Calculated properties

We ran PET-MAD-S 1.6 (machine-learned potential) on Al4Sb2AsP [P-42m] and found that its volume is 25.4 Å³ per atom. When bcc K (at 4 gigapascals) is calculated with DFT (r2SCAN), the volume is 47.3 Å³ per atom. Measurements on K (Im-3m) at ambient pressure find a volume of 75.62 Å³/atom (diffraction). We ran DFT (PBE) on K2TaNbO6 [P4/mmm] and found that its volume is 13.0 Å³ per atom. When ordered K0.5Li0.5Te [P6_3/mmc] (at 2 gigapascals) is calculated with PBE+D3(BJ), the volume is 30.6 Å³ per atom. When L10 FePd [P4/mmm] is calculated with EAM (force field), the volume is 13.4 Å³ per atom. When WTiSi2 [Imm2] (-0.5% uniaxial strain along [001]) is calculated with DFT (PBEsol), the volume is 14.4 Å³ per atom. When BaAl2ZrO6 [P4/mmm] is calculated with SevenNet-0 (machine-learned potential), the volume is 10.9 Å³ per atom. When CePtIn [P-62m] is calculated with PET-OMat-S (machine-learned potential), the volume is 23.0 Å³ per atom. We ran DFT (LDA) on TaWCN [P3m1] and found that its volume is 10.4 Å³ per atom. When HfNbN2 [P-6m2] is calculated with DFT (PBE), the volume is 11.2 Å³ per atom. We ran DFT (PBE) on GaAlAsSb [Pmm2] ((001) in-plane biaxial strain of -2%) and found that its volume is 26.2 Å³ per atom. We ran DFT (PBEsol) on Sn3Ge4SeTe6 [Cm] ((001) in-plane biaxial strain of -1%) and found that its volume is 27.4 Å³ per atom.